Calculated properties

HSE06@PBE gives β-GaSe (space group P63/mmc) a computed band gap of 1.60 eV. Experiment gives GaSe (P63/mmc) a band gap of 1.98 eV (295 K, optical absorption).
DFT (LDA) predicts that HfSSe (space group P3m1) has a V/N of 21.9 Å³/atom.
MACE-MPA-0 (machine-learned potential) gives aluminum orthotantalate (AlTaO4) (space group P2/c) a V/N of 10.4 Å³/atom. Experimentally, AlTaO4 (C2/m) has a volume of 11.73 Å³/atom (diffraction).
HSE06@PBE gives ordered MoSe1.5Te0.5 (space group P3m1) (ordered P3m1 structure with 6% unlike-atom pairs) a computed band gap of 1.00 eV. In experiments on MoSe1.5Te0.5 (alloy, P63/mmc), the optical gap is 1.42 eV (1 layer, photoluminescence peak).
DFT (PBE) predicts that KGe2Br5 (space group I4/mcm) (using the KSn2Br5 cell parameters) has an orientationally averaged effective hole mass (harmonic average) of 2.496 m_e.
rev-vdW-DF2 predicts that SnCd3Se2Te2 (space group P4mm) (+1.6% strain along the [110] axis, no transverse cell relaxation) has a DOS within ~0.2 eV of EF of 0.266 states/eV per atom, an energy relative to the unstrained structure of 1.680 meV/atom and a σ (uniaxial, tension positive) of 1.437 GPa.
rigid-ion Morse (force field) gives argutite (germanium(IV) oxide) (uniaxial [001] strain of +1%) a lowest optical phonon frequency at Γ (imaginary shown as negative) of 210.9 1/cm.
GW (G0W0 from PBE) predicts that wurtzite gallium mononitride has a computed band gap of 2.83 eV. Experimentally, it has a band gap of 3.39 eV (wurtzite, 298 K).
DFT (PBEsol) predicts that Al4PAs2Sb (space group R3m) has a computed direct band gap of 0.606 eV.
MACE-MPA-0 (machine-learned potential) gives ordered AlP0.25As0.75 (space group Pmm2) a V/N of 22.7 Å³/atom.
DFT (PBE) gives AuCu2AsS4 (space group P-42m) a lattice parameter a of 5.499 Å, a length of lattice vector c of 5.340 Å, a density ρ of 5.421 g/cm³ and a mean nearest-neighbor separation of 2.336 Å.
MACE-MPA-0 (machine-learned potential) gives Ga2Al2AsSb3 (space group Pm) an elastic-constant Debye temperature TD of 261.2 K.